## La4BiSe2S (Imma)
hybrid DFT (HSE06) results
calculated band gap: 0.0 eV

## Mn₂B₂C₁₀O₁₁Br₂ (C2/c)
r2SCAN+rVV10 results
volume: 16 Å³ per atom
observed: volume = 16.70 Å³/atom (173 K, diffraction)

## AuTiF₆ (P-1)
r2SCAN+U+rVV10 results
gap slope with pressure: -3.7 meV/GPa
calculated gap slope with log volume: 0.11 eV
calculated least direct gap slope with log volume: 0.08 eV
log moment slope with log volume: 0.00
hydrostatic bulk modulus: 28.9 GPa

## BiMnAlO5 (Pbam)
r2SCAN+U results
gap slope with pressure: 1.0 meV/GPa
calculated gap slope with log volume: -0.18 eV
calculated least direct gap slope with log volume: -0.43 eV
log moment slope with log volume: 0.49
hydrostatic bulk modulus: 184 GPa

## AmOI (P4/nmm)
r2SCAN+rVV10 results
calculated band gap: 0.0 eV

## MgPd₂Ga₂ (P4/mbm)
DFT (r2SCAN) results
states at the Fermi level: 0.20 per eV per atom

## C₇H₆N₂O₃ (P2₁/c)
r2SCAN+SOC results
valence spin splitting: 0.00 meV
valence spin splitting coefficient α: 0.00 eV Å
conduction spin splitting: 0.00 meV
conduction spin splitting coefficient α: 0.00 eV Å

## HfRhPdPt (Pmmm)
DFT (r2SCAN) results
unscreened plasma energy of free electrons: 4.38 eV
least unscreened plasma energy over polarisations: 4.20 eV
lowest plasmon: 9.71 eV
sunlight absorbed by an opaque piece: 46 %
daylight through a 10 nm film: 15 %
width of hyperbolic range: 0.00 eV

## RaCuO₂ (Cmcm)
DFT (r2SCAN) results
sizes of spin moments (with spin-orbit coupling, Cu): 0.45 μB

## Y₂NiGe₆ (Cmmm)
DFT (r2SCAN) results
mean Bader basin volume (Y): 15.6 Å³
mean Bader basin volume (Ni): 12.5 Å³
mean Bader basin volume (Ge): 21.6 Å³

## stannite Cu₂ZnSiSe₄
DFT (r2SCAN) results
gap slope with pressure: 60.1 meV/GPa
calculated gap slope with log volume: -4.32 eV
calculated least direct gap slope with log volume: -4.32 eV
hydrostatic bulk modulus: 71.9 GPa

## Co₂NiP (I-4)
DFT (r2SCAN) results
plasma frequency: 1.90 eV
rms Fermi velocity: 1.79 ×10⁵ m/s
resistivity times mean free path: 28.0 ×10⁻¹⁶ Ω m²
lowest plasma frequency: 1.53 eV
highest plasma frequency: 2.48 eV
resistivity times mean free path along best axis: 17.4 ×10⁻¹⁶ Ω m²

## CH4CsN3 (Pnma)
r2SCAN+rVV10 shifted to the HSE06 gap results
refractive index at long wavelengths: 1.76
electronic permittivity: 3.08
refractive index at 589 nm: 1.78
birefringence at long wavelengths: 0.121
birefringence at 589 nm: 0.134
Abbe number: 39

## RbAcSiTe4 (P21/m)
r2SCAN+rVV10 results
electrons per atom (filled shells, Te 5s): 1.7
band centre from the valence band top (filled shells, Te 5s): -10.45 eV
electrons per atom (filled shells, Te 5p): 4.5
band centre from the valence band top (filled shells, Te 5p): -1.90 eV

## Ni₁₅AlSi₄ (P4/mmm)
DFT (r2SCAN) results
resistivity times mean free path along worst axis: 39.1 ×10⁻¹⁶ Ω m²
spin polarisation of current: 16 %

## K₂RaF₄ (I4₁/amd)
hybrid DFT (HSE06) results
calculated least direct gap: 7.57 eV
calculated band gap with spin-orbit coupling: 7.33 eV
calculated least direct gap with spin-orbit coupling: 7.33 eV